Computed values

| formula | space group | experiment | method | remark | E_f [eV/atom] |
|---|---|---|---|---|---|
| CaZnGa2Al | I-4m2 | - | HSE | - | -0.4 |
| TiAl3-type VPt3 | - | formation enthalpy -110 kJ/mol, or -0.284 eV/atom (direct synthesis calorimetry at 1473 K) | HSE | - | -0.6 |
| GaSi2HS | P3m1, #156 | - | r2SCAN+rVV10 | - | -0.3 |
| ZnAu2Sn | Pm, #6 | - | WC | doubtful: it includes the strain energy of another functional's geometry | -0.1 |
| I3BrCl4 | Pm, #6 | - | HSE06+D3(BJ) | - | -0.4 |
| YScSi2 | Amm2, #38 | - | r²SCAN | - | -0.9 |
| Mg2CdZnO4 | P-4m2, #115 | - | DFT-LDA | - | -2.0 |
| CuAl3As2Se2 | P-4m2, #115 | - | DFT-LDA | doubtful: it includes the strain energy of another functional's geometry | -0.5 |
| Al4Se4BrClI2 | P1, #1 | - | rVV10 | - | -1.0 |
| AgCaYF6 | P3, #143 | - | PET-MAD-S 1.6 (machine-learned potential) | - | -3.7 |
| NaAg2Cl3 | I4/mmm | - | PET-OMat-S (machine-learned potential) | - | -1.0 |
| H2AlCl5 | P1, #1 | - | r2SCAN+D3(BJ) | - | -1.2 |
| SrPdAuSi2 | I-4m2 | - | r2SCAN+SOC | - | -0.7 |
| BeOsSi | I4mm, #107 | - | LAK | - | -0.5 |
| Ba2Cu2STeSe | Cm, #8 | - | r²SCAN | - | -1.3 |
| TiNb2MoN4 | P3m1, #156 | - | vdW-DF-cx | doubtful: it includes the strain energy of another functional's geometry | -1.4 |
| SrNbNO2 | Ima2, #46 | - | mBEEF | - | -2.5 |
| WTa2Al | P4_2/mmc, #131 | - | r²SCAN | - | -0.1 |
| Sn3Pb2S2Se3 | Imm2, #44 | - | PET-OMat-S (machine-learned potential) | - | -0.5 |
| Sn3SSe2 | C2/m, #12 | - | MS1 | doubtful: it includes the strain energy of another functional's geometry | -0.3 |
| CaScCo2Pb2 | P-3m1 | - | GGA-PBEsol | - | -0.2 |
| Cu2SnGeP4 | I-4, #82 | - | r²SCAN | - | -0.1 |
| Ir2Hg5 | C2/m | - | DFT-LDA | doubtful: it includes the strain energy of another functional's geometry | 0.3 |
| LiFe2Si | Fm-3m | - | HSE | doubtful | 0.0 |